DFT results

double perovskite Cs2NaInCl6 by GGA-PBEsol => static dielectric constant 8.8
beta-Si3N4, +3.6% biaxial strain in the (0001) plane by GGA-PBEsol => static dielectric constant 8.5; vs experiment: unstrained Si3N4 (P63/m): static permittivity 7.9 (ceramic, hot-pressed, at 10 GHz)
ordered CuGa0.5Al0.5O2 in P2/m by GGA-PBEsol => static dielectric constant 10.0
ordered Mg2Sn0.5Si0.5O4 in F-43m by GGA-PBEsol => static dielectric constant 9.5
ordered Mg0.5Zn0.5O in P3m1 by GGA-PBEsol => static dielectric constant 17.0
chalcopyrite ZnSiAs2 in I-42d, -1% biaxial strain in the (100) plane by GGA-PBEsol (remark: doubtful) => static dielectric constant 14.4
cubic Rb2SiF6 in Fm-3m, +1% uniaxial strain along [001] by GGA-PBE => static dielectric constant 6.0
fergusonite YNbO4 in C2/c, +2.25% uniaxial strain along [001] by GGA-PBEsol => static dielectric constant 21.5
TiO2 in P3221 by GGA-PBE => static dielectric constant 8.5; vs experiment: TiO2 (phase not stated): static permittivity 87 (ceramic, at about 10 MHz, commercial substrate)
In3ScAl2N6 in P31m, -0.8% uniaxial strain along [11-20] by GGA-PBE (remark: doubtful) => static dielectric constant 11.9
ScAl3O6 in P-3m1, -2% biaxial strain in the (0001) plane by GGA-PBEsol => static dielectric constant 14.4
rock-salt MgSe, +1.5% uniaxial strain along [110] by GGA-PBE => static dielectric constant 20.7
ordered Na2MgSe0.5S1.5 in Fmm2, +3% uniaxial strain along [010] by GGA-PBEsol => static dielectric constant 7.0
4H-SiC, -3.6% biaxial strain in the (0001) plane by GGA-PBEsol => static dielectric constant 10.4; vs experiment: unstrained SiC (4H, P63mc): static permittivity 10
ScGa2Al3N6 in P3m1 by r²SCAN => static dielectric constant 9.7
orthorhombic MgSiN2 in Pna21 by GGA-PBE => static dielectric constant 8.8; vs experiment: static permittivity 10 (powder)
ordered Ge0.5Si0.5O2 in Cmmm, +1.2% uniaxial strain along [100] by GGA-PBEsol => static dielectric constant 12.9
Ga2Al2P3As in Amm2, +5.4% shear strain between [001] and [010] by GGA-PBEsol (remark: doubtful) => static dielectric constant 12.2
Li6O2ClBr in P4/mmm, +2.4% uniaxial strain along [001] by GGA-PBE => static dielectric constant 16.0
tetragonal ZrO2, -2% biaxial strain in the (001) plane by GGA-PBE => static dielectric constant 48.3; vs experiment: unstrained ZrO2 (tetragonal, P42/nmc): static permittivity 26 (ceramic, 298 K, at 100 kHz)
ScInAl2N4 in I-4, +1% biaxial strain in the (001) plane by GGA-PBE => static dielectric constant 11.2
BiF5 in I4/m by PBE+D3(BJ) => static dielectric constant 7.1
InAlN2 in P3m1, +0.75% biaxial strain in the (0001) plane by LDA (remark: doubtful) => static dielectric constant 10.6
CdZn2S3 in P3m1, +2.4% biaxial strain in the (0001) plane by GGA-PBE => static dielectric constant 10.6